First-principles data

rhombohedral AlGeTe (space group R3̄m, #166) by r2SCAN+D4 -> volume 28.3 Å^3/atom
tetragonal Ir₅ZnGa₄ (space group P4/mmm, #123) by r2SCAN -> volume 13.8 Å^3/atom
AgC2S2O6F6 (space group P-1) by r2SCAN+rVV10 -> volume 13.2 Å^3/atom; vs measured: volume = 13.86 Å³/atom (293 K, diffraction)
Sc4CoZn3 (space group P4/mmm) by r2SCAN -> volume 17.8 Å^3/atom
AgZn2AlSe4 (space group I-4) by r2SCAN -> volume 23.6 Å^3/atom
hexagonal LiMgSb (space group P6₃mc, #186) by r2SCAN+rVV10 -> volume 24.0 Å^3/atom
hexagonal Al₅O₇(OH) (space group P6₃mc, #186) by HSE06 -> volume 8.4 Å^3/atom
monoclinic MgNi₃P₂ (space group C2/m, #12) by PBEsol -> volume 12.3 Å^3/atom
orthorhombic Ga₂GeO₅ (space group Cmcm, #63) by r2SCAN -> volume 10.7 Å^3/atom
trigonal YAgTe₂ (space group P3m1, #156) by r2SCAN+rVV10 -> volume 31.3 Å^3/atom
GeSi2O6 (space group C2/c) by r2SCAN -> volume 10.8 Å^3/atom
rhombohedral Er₂CO (space group R3̄m, #166) by r2SCAN -> volume 14.6 Å^3/atom
monoclinic WAl₃₁Bi₁₆P₁₆ (space group C2, #5) by r2SCANh -> volume 25.4 Å^3/atom
tetragonal Pb₇GaTi₈O₂₄ (space group P4mm, #99) by r2SCAN -> volume 13.3 Å^3/atom
cubic Na₆TlI₈ (space group Fm3̄m, #225) by r2SCAN+rVV10 -> volume 34.4 Å^3/atom
Ag8Al7SbO16 (space group P1) by r2SCANh -> volume 13.0 Å^3/atom
orthorhombic Al₇Ta₁₆SbO₄₈ (space group Fmmm, #69) by r2SCAN -> volume 10.8 Å^3/atom
tetragonal PrTaO₄ (space group I4₁/amd, #141) by r2SCAN -> volume 16.2 Å^3/atom
trigonal HfTiN (space group P3m1, #156) by r2SCAN -> volume 14.0 Å^3/atom
tetragonal Os₃Ge (space group P4/mmm, #123) by r2SCAN -> volume 13.9 Å^3/atom
monoclinic BaP₃ (space group P2₁/c, #14) by r2SCAN+rVV10 -> volume 25.0 Å^3/atom
monoclinic V₅Ru₆Ge (space group P2/m, #10) by r2SCAN -> volume 13.4 Å^3/atom
hexagonal NdPt₅ (space group P6/mmm, #191) by r2SCAN -> volume 18.4 Å^3/atom; vs measured: volume = 18.12 Å³/atom (diffraction)
monoclinic YSc₇In₈Se₁₆ (space group C2/m, #12) by HSEsol -> volume 25.0 Å^3/atom
monoclinic Ni₆CuZn₃ (space group P2₁/m, #11) by r2SCAN -> volume 11.2 Å^3/atom
orthorhombic Ti₃PtC (space group Cmcm, #63) by r2SCAN -> volume 14.1 Å^3/atom
rhombohedral Hf₅CON₃ (space group R3m, #160), spin-unpolarized by r2SCAN -> volume 11.8 Å^3/atom
Zn4Cr3V(P2O7)4 (space group P1) by r2SCAN+U -> volume 11.2 Å^3/atom
rhombohedral Hf₂Rh₃In₂ (space group R3m, #160) by r2SCAN -> volume 18.4 Å^3/atom
MnAl₂O₄ spinel (space group Fd3̄m, #227) by r2SCAN -> volume 9.8 Å^3/atom
tetragonal AuInTe₂ (space group I4̄2m, #121) by r2SCAN+rVV10 -> volume 33.5 Å^3/atom
Pm4HgSe3 (space group I4/mmm) by r2SCAN+rVV10 -> volume 26.7 Å^3/atom